hybrid DFT (HSE06) run on Sn2Ag2La [I4/mmm] (remark: doubtful: it includes the strain energy of another functional's geometry) finished: formation energy = -0.51 eV/atom
TM run on rock-salt SnSe [Fm-3m] finished: calculated band gap = 0.00 eV [experiment: SnSe (orthorhombic (GeS-type, Pnma)): band gap 0.99 eV (single crystal, 20 K, x-polarised optical absorption)]
hybrid DFT (HSE06) run on Ga3Co4Cr [P4/mmm] finished: magnetic moment = 1.01 μB/atom [experiment: CoCr0.25Ga0.75 (alloy): saturation moment per atom 0.35 μB (0 K, quenched, bulk magnetic measurements)]
PET-OMat-S (machine-learned potential) run on Ge3Si4C3 [R3m], at 1.5 GPa finished: volume = 15.0 Å³/atom
PET-MAD-S 1.6 (machine-learned potential) run on α-Pd3Nb finished: volume = 15.3 Å³/atom [experiment: volume 14.90 Å³/atom (diffraction)]
Stillinger-Weber (force field) run on Hg6Cd2S5Te3 [P3m1] finished: lowest optical phonon at the zone centre (negative if imaginary) = 18.04 cm⁻¹
DFT (r2SCAN) run on Ca2N2Cl [C2/c] finished: formation energy = -1.41 eV/atom
hybrid DFT (HSE06) run on Mn2CaO5 [Pmmn] finished: calculated band gap = 1.50 eV
DFT (r2SCAN) run on GaNb [Pnma] finished: formation energy = -0.40 eV/atom
DFT (PBEsol) run on YZn2Al [Cmcm] finished: density of states within about 0.2 eV of the Fermi level = 0.317 states/eV per atom
HSE12s+SOC run on Sn2Ti2S3Te5 [P3m1] finished: density of states within about 0.4 eV of the Fermi level = 0.364 states/eV per atom
hybrid DFT (HSE06) run on Ni2Ru3Mo5 [Cm], at 7.5 gigapascals finished: volume = 13.4 Å³/atom
r²SCAN+D3(BJ) run on Cu2Se3 [R-3m], constrained to the Cu2Te3 lattice finished: density of states within about 0.2 eV of the Fermi level = 0.563 states/eV per atom
hybrid DFT (HSE06) run on Mg4RbPAs2 [P4/mmm], constrained to the CsMg4PAs2 lattice finished: calculated band gap = 1.99 eV
WC run on SnNa2Cl6 [Fm-3m] finished: calculated band gap = 1.79 eV
DFT (PBEsol) run on AlZnIr2 [Fm-3m] finished: volume = 13.3 Å³/atom